{"formula": "In8Te3Se4S", "sg": "Pm", "xc": "DFT (PBEsol)", "theoretical largest Eg near the Fermi energy [eV]": 0.247, "theoretical energy gap between occupied and unoccupied states [eV]": 0.247}
{"formula": "Cu2InFeSe4", "sg": "I-42m", "xc": "HSE06 hybrid DFT", "magnetic moment [μB per atom]": 0.62}
{"formula": "CsAuC2", "sg": "P4/mmm", "xc": "PET-MAD-S 1.6 (machine-learned potential)", "ΔEf [eV/atom]": 0.08}
{"formula": "rock salt indium arsenide", "sg": "Fm-3m", "case": "N-on-As substitution, substitution level 1/16", "xc": "HSE06 hybrid DFT", "remark": "doubtful: it includes the strain energy of another functional's geometry", "substitution energy E_sub [eV]": 1.46}
{"formula": "Ba2SrAg", "sg": "R3m", "xc": "DFT-LDA", "theoretical electronic band gap [eV]": 0.00}
{"formula": "V7Pt", "sg": "Im-3m", "xc": "r2SCAN meta-GGA", "density of electronic states g(E) within roughly 0.4 eV on either side of the Fermi level [states/eV per atom]": 1.101}
{"formula": "Ba2AuSe", "sg": "Pmmn", "case": "(010) slab, 13.1 Å thick", "xc": "r2SCAN meta-GGA", "work function Φ [eV]": 2.36}
{"formula": "Ti6V2CN3", "sg": "Cm", "case": "Sn-on-Ti substitution (site 1 of 6), substitution level 1/18", "xc": "HISS", "density of electronic states g(E) within roughly 0.4 eV on either side of the Fermi level [states/eV per atom]": 0.385}
{"formula": "B2 PdAl", "sg": "Pm-3m", "case": "Sb substituting for Pd, 1 in 16", "xc": "DFT-LDA", "density of electronic states g(E) within roughly 0.4 eV on either side of the Fermi level [states/eV per atom]": 0.294}
{"formula": "K2SiAsP", "sg": "Ima2", "xc": "vdW-DF3-opt1", "ΔEf [eV/atom]": -0.51}
{"formula": "iron(II,III) sulfide", "sg": "P63/m", "expt.": "Fe3S4 (Fd-3m): saturation moment per atom = 0.4843 μB (powder, 10 K, magnetometry)", "xc": "DFT (PBEsol)", "magnetic moment [μB per atom]": 0.53}
{"formula": "V5Mo", "sg": "Cmmm", "case": "(100) surface, 4.2 Å film", "xc": "r2SCAN meta-GGA", "average nearest-neighbor distance ⟨dNN⟩ [angstrom]": 2.422, "slab thickness d between the centres of the outermost atoms [angstrom]": 2.017, "shortest interatomic distance d_min [angstrom]": 2.406}
{"formula": "A15 V3Au", "case": "Ti-on-Au substitution, substitution level 1/8", "xc": "r²SCAN+SOC", "substitution energy E_sub [eV]": -0.01}
{"formula": "SrCaMg8Ge6", "sg": "I4/mmm", "xc": "TPSS", "remark": "doubtful: it includes the strain energy of another functional's geometry", "ΔEf [eV/atom]": -0.40}
{"formula": "NbMnFeAl", "sg": "F-43m", "case": "neutral Al-on-Nb antisite, 32-atom cell", "xc": "r2SCAN meta-GGA", "density of electronic states g(E) within roughly 0.4 eV on either side of the Fermi level [states/eV per atom]": 0.611, "spin polarisation of the electronic states near the Fermi level [%]": -19.99, "net spin magnetization integrated over the cell [μB]": 39.93, "maximum atom-resolved spin moment [μB]": 3.466}
{"formula": "CsC2N5", "sg": "C2/c", "case": "B substituting for C (2-fold site), 1 in 8", "xc": "HSE06 hybrid DFT", "remark": "doubtful: it relaxed to a cell whose proportions differ from the given one's by over 8%", "substitution energy E_sub [eV]": 2.05}
{"formula": "4H-BaRuO3", "sg": "P63/mmc", "case": "Ca substituting for Ba (site 1 of 2), 1 in 8", "xc": "r2SCAN meta-GGA", "remark": "doubtful: the result may have an error that comes from the set-up or the analysis", "average distance from the dopant site to its 12 nearest neighbors [angstrom]": 2.900}
{"formula": "MnCo", "sg": "P-3m1", "case": "(10-10) slab, 4.2 Å thick", "xc": "DFT (PBEsol)", "remark": "doubtful", "magnetic moment [μB per atom]": 0.66}
{"formula": "alpha-titanium aluminum carbide 312", "case": "Pt-on-Al substitution, substitution level 1/8", "xc": "r2SCAN meta-GGA", "density of electronic states g(E) within roughly 0.4 eV on either side of the Fermi level [states/eV per atom]": 0.351}
{"formula": "Mg2Y3In", "sg": "P4/mmm", "xc": "DFT (PBEsol)", "bulk elastic modulus [GPa]": 51}
{"formula": "La3Mn2Sb3O14", "sg": "R-3m", "xc": "HISS", "theoretical largest Eg near the Fermi energy [eV]": 3.258, "theoretical energy gap between occupied and unoccupied states [eV]": 3.258, "maximum atom-resolved spin moment [μB]": 4.478}
{"formula": "NiGe", "sg": "P4/nmm", "case": "(001) surface, 19.2 Å film", "xc": "r2SCAN meta-GGA", "average nearest-neighbor distance ⟨dNN⟩ [angstrom]": 2.346, "slab thickness d between the centres of the outermost atoms [angstrom]": 17.59, "shortest interatomic distance d_min [angstrom]": 2.307}
{"formula": "zinc blende boron nitride", "expt.": "volume = 5.91 Å³/atom (diffraction)", "xc": "HSE06 hybrid DFT", "V/N [A^3/atom]": 5.8}
{"formula": "InAlO3", "case": "thin (100)-oriented layer, approximately 10 Å thick, indexed in the ordered unit cell, with Se on the outermost O sites", "xc": "MS-PBEl", "ionization energy [eV]": 5.78}